| formula | space group | system | method | remark | electron affinity [eV] | measured |
|---|---|---|---|---|---|---|
| AsP<sub>3</sub> | Cm, no. 8 | 2D form, 1 layer thick | r2SCAN+rVV10 | doubtful | 4.26 | - |
| (010) ordered PbS$_{0.25}$Se$_{0.25}$Te$_{0.5}$ surface | No. 8 | 4.4 Å slab | HSE06 hybrid DFT | - | 3.21 | - |
| BiSb<sub>3</sub>S<sub>3</sub>Te<sub>3</sub> | Pm, no. 6 | 2D form, 1 layer thick | mTASK | doubtful | 3.61 | - |
| epsilon-InSe | P-6m2 | sheet, 2 layers | SCAN | - | 4.49 | InSe (layered, R3m): electron affinity 4.45 eV (few layers) |
| Cd3S2Te | Imm2 | (010) surface, 6.4 Å film | DFT-LDA | - | 4.27 | - |
| TiSn<sub>3</sub>S<sub>8</sub> | P2/m, no. 10 | 2D form, thickness of 2 layers | HSE06+D3 | - | 5.72 | - |
| K2SrZn2S4 | C2/m | (010) surface, 4.0 Å film | r2SCAN meta-GGA | - | 1.70 | - |
| Ba2Zr3O8 | C2/m | (110) surface, 5.7 Å film | HSE06 hybrid DFT | - | 1.23 | - |
| SrMoNiP<sub>2</sub> | I-4m2, no. 119 | (100) surface, film 3.9 angstroms in thickness | r2SCAN meta-GGA | - | 3.69 | - |
| NaBeP | P6<sub>3</sub>/mmc, no. 194 | (11-20) surface, film 9.2 angstroms in thickness | SOGGA | - | 3.04 | - |
| Cd3HgO4 | Pmn21 | (110) surface, 9.6 Å film | r2SCAN+D3(BJ)-ATM | - | 5.37 | - |
| Na<sub>2</sub>LiCoH<sub>6</sub> | Fm-3m, no. 225 | (110) surface, film 4.9 angstroms in thickness | r2SCAN meta-GGA | - | 1.80 | - |
| CdI<sub>2</sub> | - | 2D form | HISS | - | 3.54 | - |
| SrHfP<sub>2</sub> | R3m, no. 160 | (11-20) surface, film 5.7 angstroms in thickness | HISS | - | 3.11 | - |
| AlB<sub>3</sub>As<sub>4</sub> | R3m, no. 160 | (11-20) surface, film 8.7 angstroms in thickness | HSE06 hybrid DFT | doubtful: this k-mesh is coarse for a metal | 4.40 | - |
| Hg3ZrSe2Br6 | P21/c | (001) surface, 6.8 Å film | r2SCAN meta-GGA | - | 3.90 | - |
| Be<sub>2</sub>HgZnS<sub>4</sub> | Cm, no. 8 | (010) surface, film 3.7 angstroms in thickness | DFT (PBEsol) | - | 3.52 | - |
| stannite-type CuZn<sub>2</sub>InS<sub>4</sub> | - | (100) surface, film 8.1 angstroms in thickness | HISS | - | 3.32 | - |
| NbOBr<sub>2</sub> | - | Sb<sub>Nb</sub> in a sheet, 1 in every 8 substituted | HSE06 hybrid DFT | - | 4.88 | - |
| WMoSSe<sub>3</sub> | - | 2D form | HSE06 hybrid DFT | doubtful | 3.76 | - |
| Te | P2<sub>1</sub>2<sub>1</sub>2<sub>1</sub>, no. 19 | (010) surface, film 8.5 angstroms in thickness | HISS+SOC | - | 4.20 | Te (P3121): electron affinity 4.44 eV (298 K) |
| CoTeBr | C2/m, no. 12 | 2D form, thickness of 3 layers | rVV10 | - | 4.71 | - |
| Ga6Te4SeS | Cm | sheet, 2 layers | rVV10 | doubtful | 4.34 | - |
| NaCN<sub>4</sub>H<sub>3</sub>O | Pmma, no. 51 | 2D form, thickness of 2 layers | PBEsol+D3(BJ) | - | 1.88 | - |
| PbSnSSe | Cm, no. 8 | (010) surface, film 6.3 angstroms in thickness | DFT-LDA | - | 4.21 | - |
| Cs<sub>3</sub>K<sub>2</sub>AuAs<sub>2</sub> | - | (11-20) slab, roughly 9 angstroms thick, using the ordered phase's crystallographic axes, outermost gold atoms replaced by silver | DFT (PBEsol) | - | 2.23 | - |
| SrMg<sub>2</sub>Bi<sub>2</sub> | C2/m, no. 12 | (110) surface, film 9.0 angstroms in thickness | PBEsol+D3(BJ) | - | 3.68 | - |
| monoclinic ZnMoO<sub>4</sub> | - | (001) surface, film 9.7 angstroms in thickness | DFT (PBEsol) | - | 5.04 | - |
| Cs<sub>2</sub>TiF<sub>4</sub>Cl<sub>2</sub> | C2/m, no. 12 | (010) surface, film 3.4 angstroms in thickness | r2SCAN meta-GGA | - | 3.41 | - |
| TiBr<sub>2</sub> | C2/m, no. 12 | 2D form, thickness of 4 layers | TASK | - | 4.01 | - |
| In<sub>3</sub>AlAs<sub>4</sub> | P3m1, no. 156 | (11-20) surface, film 10.5 angstroms in thickness | DFT-LDA | - | 4.27 | - |
| SC16 GaAs | Pa-3 | (001) surface, 3.5 Å film | HSE06 hybrid DFT | - | 3.53 | GaAs (F-43m): electron affinity 4.07 eV (p-type) |